{"formula": "Re3SnS4Te4", "sg": "R3m", "xc": "DFT (LDA)", "electronic density of states near the Fermi level (within about 0.4 eV) [states/eV per atom]": 0.421}
{"formula": "Cu₂PtMn", "sg": "P4/mmm", "xc": "DFT (LDA)", "computed band gap Eg [eV]": 0.00}
{"formula": "Al₆Cu", "sg": "C2/m", "case": "at 5 GPa", "xc": "DFT-r2SCAN", "electronic density of states near the Fermi level (within about 0.2 eV) [states/eV per atom]": 0.301}
{"formula": "MoSrS₃", "sg": "Pm3̄m", "case": "at 1.5 GPa", "xc": "DFT-HSE06", "cell volume per atom [Å3/atom]": 20.8}
{"formula": "NiSbSe₄", "sg": "C2/m", "xc": "r2SCAN+rVV10", "unit cell dimension a [Å]": 11.73, "lattice constant b [Å]": 3.683, "lattice constant c [Å]": 6.329, "D_calc [g/cm3]": 6.134, "average nearest-neighbor distance ⟨dNN⟩ [Å]": 2.473, "conventional unit-cell parameter β [degrees]": 100.7}
{"formula": "WTl₂Br₆", "sg": "Fm3̄m", "xc": "SCAN", "electronic density of states near the Fermi level (within about 0.2 eV) [states/eV per atom]": 1.122}
{"formula": "HfAgCuRb₂Te₄", "sg": "C222", "xc": "DFT-HSE06", "longest Te–neighbour distance in the first coordination sphere [Å]": 2.846}
{"formula": "Al₅P₄Sb", "sg": "R3m", "xc": "DFT-PBEsol", "computed band gap Eg [eV]": 0.00}
{"formula": "Ba₃Sb₂P", "sg": "P6̄2m", "xc": "DFT (LDA)", "remark": "doubtful: it includes the strain energy of another functional's geometry", "formation enthalpy [eV atom⁻¹]": -1.00}
{"formula": "Gd₂CN₂O₂", "sg": "P3̄m1", "case": "biaxial ε∥ = -0.75%, (0001) plane", "xc": "DD-RSH-CAM", "highest spin moment of any atom [Bohr magnetons]": 6.978}
{"formula": "HfTiGe2O8", "sg": "I-4", "case": "-0.8% biaxial strain in the (001) plane", "xc": "rSCAN", "computed minimum direct energy gap [eV]": 3.070}
{"formula": "β-tin selenide", "case": "biaxial ε∥ = +3%, (001) plane", "xc": "DFT-r2SCAN", "remark": "doubtful: the gap is so narrow that the bands may be inverted", "directional harmonic mean hole mass ⟨1/mh*⟩⁻¹ [mₑ]": 0.115, "measured": "unstrained SnSe (orthorhombic Pnma (layered, black-phosphorus-like)): hole mass = 0.2 m_e (Shubnikov-de Haas oscillations)"}